First-principles data

At the MACE-MPA-0 (machine-learned potential) level, TiTaN₂ in No. 164 shows a V/N of 10.4 Å³/atom.

As measured, PbSe (Fm-3m) at ambient pressure has a volume of 28.45 Å³/atom (120 K, diffraction). According to GFN1-xTB (tight binding), rock-salt lead selenide in No. 225 (under an applied pressure of 4 GPa) has a V/N of 25.0 Å³/atom.

According to PET-MAD-S 1.6+D3(BJ) (machine-learned potential), MgCdTe₂ in No. 156 has a V/N of 33.8 Å³/atom.

At the PET-OMat-S (machine-learned potential) level, TiSiC₂ in No. 160 (uniaxial strain ε = -1% along [1-100]) shows a V/N of 11.9 Å³/atom.

Experimentally, Mg (P63/mmc) has a volume of 23.79 Å³/atom (diffraction). At the AM05 level, hcp magnesium shows a V/N of 22.6 Å³/atom.

At the PET-OMAD-S (machine-learned potential) level, MoSi₃C₄ in No. 156 shows a V/N of 10.9 Å³/atom.

When MoB2 (P6/mmm) is measured, the volume is 8.27 Å³/atom (diffraction). According to PET-OMAD-S (machine-learned potential), MoB2 in P63/mmc has a V/N of 9.3 Å³/atom.

As measured, ZnAl2Se4 (I-4) has a volume of 23.58 Å³/atom (diffraction). According to PET-OMAD-S (machine-learned potential), defect chalcopyrite zinc aluminum selenide has a V/N of 23.5 Å³/atom.

At the PET-OMAD-S+D3(BJ) (machine-learned potential) level, InGaAlP3 in P3m1 (+2.4% uniaxial strain along [0001]) shows a V/N of 21.6 Å³/atom.

According to GFN1-xTB (tight binding), B₂PN in No. 115 has a V/N of 8.9 Å³/atom.

When unstrained ZrC (Fm-3m) is measured, the volume is 12.98 Å³/atom (298 K, diffraction). At the BLYP level, B1 zirconium carbide (+1.5% (001) biaxial strain) shows a V/N of 13.8 Å³/atom.

Measurements on unstrained CdTe (F-43m) find a volume of 34.01 Å³/atom (diffraction). At the Stillinger-Weber (force field) level, CdTe (cadmium telluride) (+0.75% (111) biaxial strain) shows a V/N of 34.8 Å³/atom.

Measurements on unstrained MgMoN2 (P63/mmc) find a volume of 9.68 Å³/atom (298 K, diffraction). At the PET-MAD-S 1.6 (machine-learned potential) level, MgMoN₂ in No. 194 (+2% (0001) biaxial strain) shows a V/N of 9.9 Å³/atom.

At the DFT (LDA) level, GaAl₂P₃ in No. 119 (uniaxial strain ε = +0.8% along [001]) shows a V/N of 20.1 Å³/atom.

According to DFT-PBEsol, Zn₂STe in No. 160 (uniaxial strain ε = -1% along [0001]) has a V/N of 23.3 Å³/atom.

At the DFT-PBEsol level, CdBeSSe in No. 156 shows a V/N of 20.6 Å³/atom.

In the lab, NaSbF6 (Fm-3m) at ambient pressure shows a volume of 17.13 Å³/atom (diffraction). According to DFT (LDA), NaSbF₆ (sodium hexafluoroantimonate) in No. 225 (under an applied pressure of 3 GPa) has a V/N of 16.0 Å³/atom.

According to PET-OMAD-S (machine-learned potential), ReC₂ in No. 194 has a V/N of 9.2 Å³/atom.

According to PET-OMAD-S (machine-learned potential), SnPb₃O₈ in No. 71 has a V/N of 13.7 Å³/atom.

According to DFT (LDA), RhRu₃ in No. 187 has a V/N of 13.1 Å³/atom.

In the lab, SiC (R3m) shows a volume of 10.34 Å³/atom (diffraction). At the PBE+D3(BJ) level, SiC (silicon carbide) in No. 156 shows a V/N of 10.7 Å³/atom.

Experimentally, PtSn2 (Fm-3m) has a volume of 22.25 Å³/atom (diffraction). According to DFT-PBE, fluorite-type PtSn₂ has a V/N of 24.0 Å³/atom.

In experiments on LuPd3 (Pm-3m), the volume is 16.43 Å³/atom (diffraction). At the DFT-PBEsol level, LuPd₃ in No. 221 shows a V/N of 16.2 Å³/atom.

At the LAK level, NaNGeO in No. 160 shows a V/N of 17.7 Å³/atom.